Au1 Ni3 Sb1 Sn2 [Cm], +3% (001) biaxial strain by MACE-MPA-0 (machine-learned potential) -> volume 18 Å³/atom
α-TeO$_{2}$, ε_[001] = +1%, uniaxial by LDA -> volume 14 Å³/atom; vs measured: unstrained TeO2 (P41212): volume = 14.70 Å³/atom (diffraction)